Simulation summary

formula	symmetry	functional	lattice parameter a [Å]	c-axis length [Å]	volumetric mass density [g/cm^3]	mean nearest-neighbor separation [Å]	minimum first-shell distance around Sn [Å]	longest center-to-vertex distance in the Sn coordination polyhedron [Å]	measured
ilmenite-type manganese metastannate	R-3, No. 148	PBEsol	5.358	14.44	6.153	2.061	2.051	2.130	a = 5.359, c = 14.505 Å (diffraction)